First-principles data

## ordered NiSb₀.₂₅As₀.₇₅ [P-3m1]
DFT (PBEsol) results
heat of formation: -0.30 eV atom⁻¹

## VCr₂O₅ [P-1]
r2SCAN+U results
mass per unit volume: 4.87 g/cm3
energy relative to the most stable decomposition products: 12 meV/atom

## CoPtGa2O6 [R3]
r2SCAN+U results
maximum local magnetic moment: 2.58 μ_B
J_s: 0.00 T
ferromagnetic stabilization energy relative to the lowest competing magnetic order: -1 meV per magnetic atom

## Ti₄Al₂Fe₂Sr₇As₂O₁₇ [I4/mmm]
DFT (r2SCAN) results
compression modulus: 133 GPa

## Y₃B₂ [Pmma]
DFT (r2SCAN) results
remark: the magnetic order is undecided
magnetic moment: 0.27 μ_B/atom

## BiCd₄NaAs₄(101) surface [P2/m]
r2SCAN+rVV10 results
surface energy per unit area: 0.59 J m-2

## YB3O6 [P1]
hybrid DFT (HSE06) results
theoretical band gap: 7.04 eV

## Al₂MgTeSe₃ [R3m]
r2SCAN+rVV10 results
compression modulus: 33 GPa

## C14 Laves phase Fe₂Ti
DFT (r2SCAN) results
maximum local magnetic moment: 2.56 μ_B
J_s: 1.00 T
magnitude of the spin polarisation of the Fermi-level density of states: 11 %
lab value: ordered moment = 1.4 μB (for Fe, the largest, on the 6h site, at 4 K)

## Y2Zn2TaN5 [P1]
DFT (r2SCAN) results
volume: 13.4 Å³ per atom

## Sn₄Ni₄Ta₃(102) surface [I-42m], treated as non-magnetic
DFT (r2SCAN) results
surface energy per unit area: 1.82 J m-2

## LuCuO3 [Pnma], (100) surface
r2SCAN+U results
ionization energy: 6.33 eV

## Si3As2S3 [Cmc21]
r2SCAN+rVV10 results
magnetic moment: 0.00 μ_B/atom

## Mo₄Nb₃Ba₆O₂₁ [R-3]
DFT (r2SCAN) results
magnetic moment: 0.00 μ_B/atom

## RuMnMg₂N₄ [Imma]
DFT (r2SCAN) results
volume: 9.5 Å³ per atom

## TiInF₄ [C2/c]
r2SCAN+U results
remark: the magnetic order is undecided
magnetic moment: 0.17 μ_B/atom

## vanadium dioxide (VO₂) [P2₁/c]
r2SCAN+U results
maximum local magnetic moment: 0.80 μ_B
J_s: 0.35 T
ferromagnetic stabilization energy relative to the lowest competing magnetic order: 31 meV per magnetic atom

## SnZr₆Si₂ [P2₁/m]
DFT (r2SCAN) results
remark: the magnetic order is undecided
magnetic moment: 0.01 μ_B/atom

## ThFe2Al3 [Cmmm]
r2SCAN with spin-orbit coupling, self-consistent results
magnetic anisotropy constant K (r²SCAN, self-consistent): 1.11 MJ/m³
MAE per magnetic atom (r2SCAN, self-consistent): 0.354 meV

## IrO₃F [P2₁/c]
r2SCAN+rVV10 results
mass per unit volume: 6.93 g/cm3
energy relative to the most stable decomposition products: 40 meV/atom
cohesive energy per atom: 4.26 eV atom⁻¹
DOS at E_F: 0.38 per eV per atom

## ordered Mg₀.₅Zn₀.₅MoN₂ [R3m]
hybrid DFT (HSE06) results
theoretical direct band gap: 1.61 eV

## Sc₂Ba₂Se₅ [Ima2]
DFT (r2SCAN) results
magnetic moment: 0.00 μ_B/atom

## Al₂FeLu [Cmcm]
DFT (PBEsol) results
volume: 16.6 Å³ per atom

## W₆TiO₂N₁₀ [C2/m]
hybrid DFT (HSE06) results
B (HSE06): 286 GPa
G_HSE06: 200 GPa
HSE06 Young's modulus: 486 GPa
acoustic impedance: 79.6 MRayl